At the r²SCAN level, InBi2 (P6/mmm) (remark: doubtful) shows a Fermi velocity averaged over the Fermi surface of 10.75 10⁵ m/s.
According to r²SCAN, VAu (#123) (-1.5% uniaxial strain along [001]) has a Fermi velocity averaged over the Fermi surface of 3.409 10⁵ m/s and a strain energy of 0.709 meV atom⁻¹.
According to GGA-PBEsol, CaGa2Sb (P4/mmm) (remark: doubtful) has a Fermi velocity averaged over the Fermi surface of 6.899 10⁵ m/s.
According to DFT-LDA, B2 PbS (at 6 GPa) has a Fermi velocity averaged over the Fermi surface of 6.552 10⁵ m/s.
At the OFR2 level, Sc2OsNi (#123) shows a Fermi velocity averaged over the Fermi surface of 4.655 10⁵ m/s.
According to r²SCAN, Ti2CrAg (#123) (on the lattice of Zr2CrAg) (remark: doubtful) has a Fermi velocity averaged over the Fermi surface of 2.525 10⁵ m/s.
According to HSE12s+SOC, GaSnBi2 (Fm-3m) (remark: doubtful) has a Fermi velocity averaged over the Fermi surface of 9.351 10⁵ m/s.
At the DFT-LDA level, ordered Hf0.5Zr0.5N (#187) (started as P-6m2) (remark: doubtful) shows a Fermi velocity averaged over the Fermi surface of 4.701 10⁵ m/s.
At the GGA-PBEsol level, Ta3Al (#123) (remark: doubtful) shows a Fermi velocity averaged over the Fermi surface of 3.519 10⁵ m/s.
According to r2SCAN+rVV10, BS (#186) (remark: doubtful) has a Fermi velocity averaged over the Fermi surface of 7.435 10⁵ m/s.
According to MVS, MgSn3 (#221) (remark: doubtful) has a Fermi velocity averaged over the Fermi surface of 8.633 10⁵ m/s.
At the WC level, AuPTe (Cm) (+2.4% uniaxial strain along [010], other dimensions held) (remark: doubtful) shows a Fermi velocity averaged over the Fermi surface of 6.557 10⁵ m/s.
According to HSEsol, YSb (#221) (on the lattice of LaSb) (remark: doubtful) has a Fermi velocity averaged over the Fermi surface of 4.404 10⁵ m/s.
At the r²SCAN level, VPt3 (#221) (at 3 GPa) (remark: doubtful) shows a Fermi velocity averaged over the Fermi surface of 2.966 10⁵ m/s.
At the TPSS level, TaPdHg2 (#123) (on the lattice of ZrPdHg2) (remark: doubtful) shows a Fermi velocity averaged over the Fermi surface of 3.250 10⁵ m/s.
According to WC, Au2NiSn (P4/mmm) (remark: doubtful) has a Fermi velocity averaged over the Fermi surface of 5.862 10⁵ m/s.
According to LDA (VWN), BaLa2Ir (#166) (remark: doubtful) has a Fermi velocity averaged over the Fermi surface of 2.902 10⁵ m/s.
According to N12, TiNi2Pt (#123) has a Fermi velocity averaged over the Fermi surface of 2.021 10⁵ m/s.
According to DFT-LDA, HfRu2Cu (P4/mmm) (at 12 GPa) (remark: doubtful) has a Fermi velocity averaged over the Fermi surface of 3.597 10⁵ m/s.
At the HISS level, AuCuIn2 (#187) (remark: doubtful) shows a Fermi velocity averaged over the Fermi surface of 11.95 10⁵ m/s.
According to optB88-vdW, RuIrCuZn (#216) has a Fermi velocity averaged over the Fermi surface of 2.222 10⁵ m/s.
As measured, NbN (Fm-3m) has a shear modulus of 165 GPa (Voigt average of elastic constants measured by neutron scattering), a Young's modulus of 400 GPa (sound velocity), a C12 of 134 GPa (295 K, neutron scattering) and a C44 of 117 GPa (295 K, neutron scattering). As measured, NbN (hexagonal epsilon-NbN, P63/mmc) has a transverse speed of sound of 4.91 km/s (ceramic, 300 K, ultrasonic interferometry). At the r²SCAN level, NbN (Fm-3m) shows a Fermi velocity averaged over the Fermi surface of 8.990 10⁵ m/s, a G_VRH of 127.6 GPa, a Hill-averaged Young's modulus of 338.5 GPa, a c12 of 148.4 GPa, a c44 of 74.50 GPa and a transverse sound velocity vt of the polycrystalline aggregate of 3.927 km/s.
At the r2SCAN+D3(BJ) level, Sb (R-3m) (remark: doubtful) shows a Fermi velocity averaged over the Fermi surface of 5.407 10⁵ m/s.
At the GGA-PBEsol level, rocksalt YbAs shows a Fermi velocity averaged over the Fermi surface of 1.835 10⁵ m/s.